DFT results

| formula | symmetry | case | method | remark | result | experimental value |
|---|---|---|---|---|---|---|
| GeSnS2Se2 | - | two-dimensional structure | DFT (PBEsol) | - | mean nearest-neighbor separation 2.510 Å; vertical height h between the lowest and highest atoms 3.191 Å; lattice constant a 3.601 Å; b lattice parameter 6.245 Å; average Ge-site bond length (6 nearest neighbors) 2.495 Å | - |
| half-Heusler TiNiSb | - | - | SevenNet-0 (machine-learned potential) | - | B0 136 GPa | - |
| monoclinic TaSnPt2S8 | P2/m, no. 10 | on the lattice of TaSnPt2Se8 | vdW-DF-C09 | - | density of states within about 0.4 eV of the Fermi energy 0.478 states/eV per atom | - |
| NbW2CN2 | P-6m2 | -2.4% uniaxial strain along [0001] | DFT (PBEsol) | - | density of states within about 0.2 eV of the Fermi energy 0.261 states/eV per atom | - |
| orthorhombic Pt5PdGe2Si | Amm2, no. 38 | +1.5% uniaxial strain along [010] | r2SCAN meta-GGA | - | theoretical electronic band gap 0.0 eV | - |
| Al4As3Sb | Cm | - | BLYP | - | direction-averaged hole mass mh (harmonic mean) 0.235 m0 | - |
| ordered W0.5Mo0.5S2 | - | two-dimensional structure | DFT (PBE) | - | valence band maximum below the vacuum level 5.8 eV | - |
| rhombohedral NaNbO3 | R3m, no. 160 | -1.5% biaxial strain in the (0001) plane | r2SCAN meta-GGA | - | theoretical electronic band gap 2.8 eV | unstrained NaNbO3 (Pbcm): band gap 3.48 eV |
| tetragonal AlHf2TaO8 | I-4, no. 82 | - | SCAN | - | electron band mass 1.33 m0 | - |
| cubic K3TeF | Pm-3m, no. 221 | +1.2% biaxial strain in the (001) plane | DFT (PBE) | - | direction-averaged hole mass mh (harmonic mean) 0.680 m0 | - |
| tetragonal Pb2FeNbO6 | P4/mmm, no. 123 | - | SevenNet-l3i5 (machine-learned potential) | - | V/N 13 Å³ per atom | - |
| trigonal Al3N2Sb | P3m1, no. 156 | - | RPBE | doubtful | density of states within about 0.2 eV of the Fermi energy 0.168 states/eV per atom | - |
| bcc Mo | - | - | r2SCAN+rVV10 | - | B0 279 GPa | bulk modulus 272.5 GPa (bcc) |
| trigonal MgCd3Zn2S6 | P3m1, no. 156 | +1% biaxial strain in the (0001) plane | PET-OMat-S+D3(BJ) (machine-learned potential) | - | V/N 23 Å³ per atom | - |
| trigonal ordered ZnS0.5Se0.5 | P3m1, no. 156 | +2% biaxial strain in the (0001) plane | DFT (PBEsol) | - | theoretical electronic band gap 1.4 eV | - |
| orthorhombic Al4P2AsSb | Pmm2, no. 25 | -2% biaxial strain in the (010) plane | r2SCAN meta-GGA | - | E_strained − E_unstrained 9.206 meV/atom; average in-plane stress (tensile positive) -3.269 GPa | - |
| tetragonal InAlPSb | P-4m2, no. 115 | - | MACE-MPA-0 (machine-learned potential) | - | ΔEf -0.2 eV atom⁻¹ | - |
| orthorhombic CaCdAsI | Pmm2, no. 25 | +2% uniaxial strain along [001] | DFT (PBEsol) | - | maximum distance from Cd to its first-shell neighbors 2.539 Å; average lateral strain -0.801 % | - |
| trigonal CdZnSSe | P3m1, no. 156 | -0.75% biaxial strain in the (0001) plane | TASK | - | electron band mass 0.20 m0 | - |
| tetragonal HgInGaTe4 | I-4, no. 82 | - | DFT (PBEsol) | - | electron band mass 0.07 m0 | - |
| BaCaHf2O6 | P4/mmm | - | DFT (PBE) | - | electron band mass 0.48 m0 | - |
| orthorhombic Mn2NiZnAl4 | Pmmm, no. 47 | -3% biaxial strain in the (001) plane | DFT (PBE) | - | maximum distance from Mn to its first-shell neighbors 2.724 Å; lattice strain Δd/d0 of the (001) planes 5.112 % | - |
| trigonal MgHg3Zn2S6 | P3m1, no. 156 | - | DFT (PBE) | - | crystallographic density Dx 5.483 g/cc; mean nearest-neighbor separation 2.453 Å; lattice constant a 4.064 Å; c-axis lattice parameter 20.10 Å; average Mg-site bond length (4 nearest neighbors) 2.468 Å | - |
| orthorhombic SiS2 | Ibam, no. 72 | - | rev-vdW-DF2 | without LO-TO splitting | top zone-centre optical mode 602 cm⁻¹ | highest zone-centre phonon 630 cm⁻¹ (bulk chain structure of edge-sharing tetrahedra, Raman) |